{"formula": "HfGe₂SiO₈", "sg": "Pmmm", "case": "under uniaxial strain of +1% in the [001] direction", "xc": "DFT (PBEsol)", "unit cell dimension a [angstrom]": 2.905, "b lattice parameter [angstrom]": 6.390, "lattice constant c [angstrom]": 6.452, "calculated density [g/cc]": 6.652, "average distance from each atom to its closest neighbor [angstrom]": 1.879, "minimum distance from O to its nearest neighbors [angstrom]": 1.837}
{"formula": "cubic BaZrO3", "sg": "Pm-3m", "case": "at 5 GPa", "observed": "BaZrO3 (Pm-3m) at ambient pressure: a = 4.19 Å; BaZrO3 (cubic perovskite, Pm-3m) at ambient pressure: density 6.24 g/cm³", "xc": "DFT (PBEsol)", "unit cell dimension a [angstrom]": 4.140, "calculated density [g/cc]": 6.474, "average distance from each atom to its closest neighbor [angstrom]": 2.241, "average Ba-site bond length (12 nearest neighbors) [angstrom]": 2.927}
{"formula": "vacancy-ordered layered perovskite Cs₃Bi₂Br₉", "case": "under uniaxial strain of +3% in the [11̄00] direction", "observed": "unstrained Cs3Bi2Br9 (P-3m1): density 4.65 g/cm³; unstrained Cs3Bi2Br9 (trigonal (I), P-3m1): a = 7.969, c = 9.858 Å (300 K, powder XRD)", "xc": "DFT (PBEsol)", "unit cell dimension a [angstrom]": 8.076, "lattice constant c [angstrom]": 9.727, "calculated density [g/cc]": 4.730, "average distance from each atom to its closest neighbor [angstrom]": 3.024, "minimum distance from Cs to its nearest neighbors [angstrom]": 3.841, "largest Cs–ligand distance in the first coordination shell [angstrom]": 4.139}
{"formula": "Sr₂HfRuO₆", "sg": "P4/mmm", "case": "(110) in-plane biaxial strain of +1.5%", "xc": "DFT (PBE)", "unit cell dimension a [angstrom]": 5.746, "lattice constant c [angstrom]": 4.118, "calculated density [g/cc]": 6.728, "average distance from each atom to its closest neighbor [angstrom]": 2.188, "minimum distance from Ru to its nearest neighbors [angstrom]": 1.978, "largest Ru–ligand distance in the first coordination shell [angstrom]": 2.059}
{"formula": "Ni₄BC", "sg": "I422", "xc": "DFT (PBEsol)", "unit cell dimension a [angstrom]": 4.836, "lattice constant c [angstrom]": 4.314, "calculated density [g/cc]": 8.480, "average distance from each atom to its closest neighbor [angstrom]": 2.087}
{"formula": "Bi3Te2Se", "sg": "P3m1", "xc": "PBE+D3(BJ)", "unit cell dimension a [angstrom]": 4.355, "lattice constant c [angstrom]": 23.42, "calculated density [g/cc]": 8.297, "average distance from each atom to its closest neighbor [angstrom]": 3.049, "minimum distance from Bi to its nearest neighbors [angstrom]": 2.907, "largest Bi–ligand distance in the first coordination shell [angstrom]": 3.261}
{"formula": "Ga₄Al₂P₅Sb", "sg": "Cm", "xc": "DFT (PBEsol)", "unit cell dimension a [angstrom]": 20.43, "b lattice parameter [angstrom]": 3.931, "lattice constant c [angstrom]": 6.808, "calculated density [g/cc]": 3.924, "average distance from each atom to its closest neighbor [angstrom]": 2.374, "β angle of the conventional unit cell [degrees]": 109.4}
{"formula": "SnScAlO₄", "sg": "R3m", "case": "at 4 GPa", "xc": "DFT (PBEsol)", "unit cell dimension a [angstrom]": 3.179, "lattice constant c [angstrom]": 28.57, "calculated density [g/cc]": 5.073, "average distance from each atom to its closest neighbor [angstrom]": 1.980, "average Sn-site bond length (4 nearest neighbors) [angstrom]": 2.280}
{"formula": "TaNbN", "sg": "P4/nmm", "case": "under uniaxial strain of +0.8% in the [110] direction", "xc": "DFT (PBEsol)", "unit cell dimension a [angstrom]": 3.132, "lattice constant c [angstrom]": 7.890, "calculated density [g/cc]": 12.35, "average distance from each atom to its closest neighbor [angstrom]": 2.198, "minimum distance from N to its nearest neighbors [angstrom]": 2.197, "largest N–ligand distance in the first coordination shell [angstrom]": 2.244}
{"formula": "VPtS₂Se₂", "sg": "C2/m", "xc": "rVV10", "unit cell dimension a [angstrom]": 12.49, "b lattice parameter [angstrom]": 3.550, "lattice constant c [angstrom]": 6.241, "calculated density [g/cc]": 6.346, "average distance from each atom to its closest neighbor [angstrom]": 2.458, "β angle of the conventional unit cell [degrees]": 117.7}
{"formula": "Zr₂Nb₃N₅", "sg": "R3̄m", "case": "at 3 GPa", "xc": "r2SCAN meta-GGA", "unit cell dimension a [angstrom]": 3.166, "lattice constant c [angstrom]": 38.44, "calculated density [g/cc]": 7.930, "average distance from each atom to its closest neighbor [angstrom]": 2.223, "minimum distance from N to its nearest neighbors [angstrom]": 2.200, "largest N–ligand distance in the first coordination shell [angstrom]": 2.269}
{"formula": "RuNiBi₂", "sg": "P3̄m1", "case": "(0001) in-plane biaxial strain of +0.8%", "xc": "DFT (PBE)", "unit cell dimension a [angstrom]": 4.193, "lattice constant c [angstrom]": 5.460, "calculated density [g/cc]": 11.54, "average distance from each atom to its closest neighbor [angstrom]": 2.751, "minimum distance from Ru to its nearest neighbors [angstrom]": 2.730, "largest Ru–ligand distance in the first coordination shell [angstrom]": 2.787}
{"formula": "Sr₅NiV₄O₁₄", "sg": "P1", "xc": "PBE+U", "unit cell dimension a [angstrom]": 5.713, "b lattice parameter [angstrom]": 5.713, "lattice constant c [angstrom]": 11.85}
{"formula": "marcasite-type FeSe2", "sg": "Pnnm", "observed": "a = 4.789, b = 5.777, c = 3.579 Å (148 K, diffraction, on the paper's own axes), density 7.21 g/cm³ (ferroselite)", "xc": "DFT (PBEsol)", "unit cell dimension a [angstrom]": 4.726, "b lattice parameter [angstrom]": 5.694, "lattice constant c [angstrom]": 3.549, "calculated density [g/cc]": 7.436, "average distance from each atom to its closest neighbor [angstrom]": 2.330}
{"formula": "tiemannite (HgSe)", "observed": "a = 6.07 Å (zinc blende, 300 K), density 8.24 g/cm³ (zincblende, calculated from unit cell)", "xc": "PBE+D3(BJ)", "unit cell dimension a [angstrom]": 6.173, "calculated density [g/cc]": 7.895, "average distance from each atom to its closest neighbor [angstrom]": 2.673, "minimum Hg–neighbor distance d_min [angstrom]": 2.673}
{"formula": "Hf₃Nb₃C₅", "sg": "Cm", "case": "(100) in-plane biaxial strain of -3%", "xc": "DFT (PBE)", "unit cell dimension a [angstrom]": 5.680, "b lattice parameter [angstrom]": 9.360, "lattice constant c [angstrom]": 5.425, "calculated density [g/cc]": 10.62, "average distance from each atom to its closest neighbor [angstrom]": 2.150, "minimum distance from Nb to its nearest neighbors [angstrom]": 2.103}